Simulation summary

1. Mg2SiO4 [Fd-3m], Ru substituting for Mg, 1 in 8: SCAN theoretical widest gap near the Fermi level 2.299 eV, theoretical gap between filled and empty levels 2.299 eV; vs observed: undoped Mg2SiO4 (forsterite, Pnma): band gap = 7.8 eV
2. Mg₂CdZn₂Se₅ [I4̄m2, #119]: DFT-HSE06 theoretical widest gap near the Fermi level 2.447 eV, theoretical gap between filled and empty levels 2.447 eV
3. zinc aluminate spinel [Fd3̄m, #227], substitutional Rh impurity at the Zn site (Rh_Zn), 1-in-8 replacement: mTASK theoretical widest gap near the Fermi level 2.914 eV, theoretical gap between filled and empty levels 2.914 eV
4. epsilon-indium(II) selenide: TASK theoretical widest gap near the Fermi level 1.498 eV, theoretical gap between filled and empty levels 1.498 eV; vs observed: band gap = 1.31 eV (4 K, near-band-edge photoluminescence peak)
5. CuPN₂ [I4̄2d, #122], substitutional F impurity at the N site (F_N), 1-in-16 replacement: DFT-HSE06 theoretical widest gap near the Fermi level 2.809 eV, theoretical gap between filled and empty levels 2.809 eV
6. Zr₃GeO₈ [I4̄2m, #121]: TASK theoretical widest gap near the Fermi level 5.301 eV, theoretical gap between filled and empty levels 5.301 eV
7. nickel(II) metavanadate (NiV₂O₆) [Amm2, #38], substitutional Ti impurity at the vanadium site (Ti_V) (7-fold site), 1-in-8 replacement: MS-PBEl theoretical widest gap near the Fermi level 0.444 eV, theoretical gap between filled and empty levels 0.000 eV
8. MgAg₂GeO₄ [I4̄, #82], substitutional Au impurity at the Mg site (Au_Mg), 1-in-4 replacement: HISS (remark: doubtful) theoretical widest gap near the Fermi level 1.895 eV
9. Ge8S3Se5 [P1], neutral Ge vacancy (site 1 of 6), 32-atom cell: DFT-HSE06 theoretical widest gap near the Fermi level 1.390 eV, theoretical gap between filled and empty levels 0.000 eV
10. ordered In₀.₂₅Al₀.₇₅As [Pmm2, #25], substitutional Sn impurity at the Al site (Sn_Al) (site 2 of 2), 1-in-12 replacement: DFT-HSE06 theoretical widest gap near the Fermi level 1.514 eV, theoretical gap between filled and empty levels 0.000 eV
11. Sr3AsClBr2 [P4/mmm], neutral Br-on-Cl antisite, 28-atom cell: DFT-HSE06 theoretical widest gap near the Fermi level 2.290 eV, theoretical gap between filled and empty levels 2.290 eV
12. Bi₂Sb₂STe₅ [P1̄, #2]: HSE06+D3(BJ) theoretical widest gap near the Fermi level 0.365 eV, theoretical gap between filled and empty levels 0.365 eV
13. Ca3Al3Si2NbO14 [P321]: WC theoretical widest gap near the Fermi level 4.064 eV, theoretical gap between filled and empty levels 4.064 eV
14. In₂GaSe₃ [C2/m, #12], neutral Ga antisite on the In site (Ga_In) (next to 1 In and 3 Se), 36 atoms/cell: HSE06+D3(BJ) theoretical widest gap near the Fermi level 1.684 eV, theoretical gap between filled and empty levels 1.684 eV
15. CsCuS4 [P212121]: DFT-HSE06 theoretical widest gap near the Fermi level 2.936 eV, theoretical gap between filled and empty levels 2.936 eV
16. Al₇P₂As₅ [Imm2, #44], substitutional Sb impurity at the As site (Sb_As) (site 3 of 3), 1-in-10 replacement: GW (G0W0@r²SCAN) theoretical widest gap near the Fermi level 1.879 eV, theoretical gap between filled and empty levels 1.879 eV
17. GaAl₂PAs₂ [P3m1, #156]: HLE17 theoretical widest gap near the Fermi level 1.539 eV, theoretical gap between filled and empty levels 1.539 eV
18. LiFeAl₂O₆ [C2/m, #12], substitutional Mn impurity at the Fe site (Mn_Fe), 1-in-5 replacement: DFT-HSE06 (remark: not the ground state) theoretical widest gap near the Fermi level 1.789 eV, theoretical gap between filled and empty levels 0.439 eV, net spin moment of the cell 14 μB, largest spin moment on one atom 2.860 μB
19. potassium iodate (KIO₃) [R3c, #161]: DFT-PBEsol theoretical widest gap near the Fermi level 2.430 eV, theoretical gap between filled and empty levels 2.430 eV; vs observed: KIO3 (P1): optical gap = 4.02 eV (single crystal, 298 K, optical absorption edge)
20. Ca₂NiTe₄O₁₀Cl₂ [P1̄, #2]: r²SCAN+rVV10 theoretical widest gap near the Fermi level 2.520 eV, theoretical gap between filled and empty levels 2.520 eV
21. BaYAgS₂Se [Cmcm, #63], substitutional As impurity at the Se site (As_Se), 1-in-6 replacement: M05 theoretical widest gap near the Fermi level 1.607 eV
22. RbSr2O6I [R-3]: B3PW91 theoretical widest gap near the Fermi level 4.745 eV, theoretical gap between filled and empty levels 4.745 eV
23. 2H-stannic sulfide, substitutional Si impurity at the Sn site (Si_Sn), dopant: Si, 11.1%: TPSSh theoretical widest gap near the Fermi level 2.080 eV, theoretical gap between filled and empty levels 2.080 eV; vs observed: undoped SnS2 (CdI2 type, berndtite, P-3m1): band gap = 2.2 eV
24. CdZn2STe2 [I-4m2], neutral Te vacancy, 30-atom cell: DFT-r2SCAN theoretical widest gap near the Fermi level 1.582 eV, theoretical gap between filled and empty levels 1.582 eV